Computed values

Task: estimate the revPBE result for Cu$_{3}$IrZr$_{4}$ in P4/mmm.
Answer: calculated energy gap 0.00 eV

Q: What does GW (G0W0 from PBE) give for SnZn$_{2}$GeO$_{6}$ in R3?
A: The calculated energy gap is 3.06 eV.

Q: What does GGA-PBEsol give for Pb$_{2}$Si$_{3}$CGe$_{4}$ in R3m (at a pressure of 1.5 GPa)?
A: The calculated energy gap is 0.00 eV.

Q: What does GGA-PBEsol give for ScTaO4 in P-4m2 (on the lattice of LuTaO4)?
A: The calculated energy gap is 2.51 eV.

Q: What does WC give for a two-dimensional (2D) nanosheet of PdBr$_{2}$?
A: The calculated energy gap is 0.00 eV.

Task: estimate the WC result for AgLi in P3m1 ([11$\bar{2}$0] axis strained by +3%, remaining dimensions unchanged).
Answer: calculated energy gap 0.00 eV

Q: What does HSE give for trigonal Te in P3121 (+1% uniaxial strain along [1-100])?
A: The calculated energy gap is 0.39 eV.
When unstrained Te (hexagonal, P3121) is measured, the band gap is 0.33 eV.

Q: What does HSE give for a two-dimensional (2D) nanosheet of ScGe$_{2}$SbS$_{5}$?
A: The calculated energy gap is 1.18 eV.

Task: estimate the GGA-PBEsol result for ZrHfSr$_{2}$O$_{6}$ in Pmna.
Answer: calculated energy gap 3.70 eV

Task: estimate the GGA-PBE result for AlInSc$_{2}$N$_{4}$ in P2/m ((010) biaxial strain, ε = -2%).
Answer: calculated energy gap 1.41 eV

Task: estimate the PBE0@PBE result for TaAlSr$_{2}$O$_{6}$ in P4/mmm.
Answer: calculated energy gap 3.63 eV

Q: What does HSE give for Hg$_{3}$CdTe$_{4}$ in P$\bar{4}$m2 (shear strain of +4.5% between the [100] and [001] directions) (remark: doubtful: the step to a band edge, which was taken from another method's bands, may not hold here)?
A: The calculated energy gap is 0.22 eV.

Q: What does GGA-PBE give for InBN$_{2}$ in R$\bar{3}$m?
A: The calculated energy gap is 0.39 eV.

Task: estimate the WC result for Hf$_{2}$CaSrO$_{6}$ in Pmm2.
Answer: calculated energy gap 3.81 eV

Task: estimate the LAK result for WMoSSe$_{3}$ in P3m1.
Answer: calculated energy gap 0.93 eV

Q: What does DFT-LDA give for MoZnSr$_{2}$O$_{6}$ in Fm$\bar{3}$m ([001] axis strained by +2%, remaining dimensions unchanged)?
A: The calculated energy gap is 1.90 eV.
Experimentally, unstrained MoZnSr2O6 (I4/m) has a band gap of 2.7 eV (powder, diffuse reflectance).

Task: estimate the HSE result for Al$_{2}$In$_{4}$P$_{3}$Sb$_{3}$ in Cm ((001) biaxial strain, ε = -1.5%).
Answer: calculated energy gap 0.85 eV

Q: What does PBE0@PBE give for rocksalt CdS in Fm$\bar{3}$m?
A: The calculated energy gap is 1.81 eV.
As measured, CdS (hexagonal (greenockite)) has a band gap of 2.42 eV (direct).

Task: estimate the PW91 result for Nb$_{4}$TaP$_{5}$ in P$\bar{6}$m2 ((0001) biaxial strain, ε = +2%).
Answer: calculated energy gap 0.00 eV

Task: estimate the rev-vdW-DF2 result for Ni$_{3}$CoSi$_{4}$ in R3 (-1% [0001] uniaxial strain).
Answer: calculated energy gap 0.00 eV

Task: estimate the GGA-PBE result for Zr$_{3}$HfSe$_{8}$ in P1.
Answer: calculated energy gap 0.39 eV

Q: What does GLLB-SC give for a two-dimensional (2D) nanosheet of BiCl$_{3}$ (-1.2% in-plane biaxial strain)?
A: The calculated energy gap is 5.72 eV.

Task: estimate the HSE06@PBE result for InAlO3 in R32.
Answer: calculated energy gap 4.19 eV

Q: What does HSE06@PBE give for K<sub>6</sub>ZnS<sub>4</sub> in P6<sub>3</sub>mc?
A: The calculated energy gap is 2.99 eV.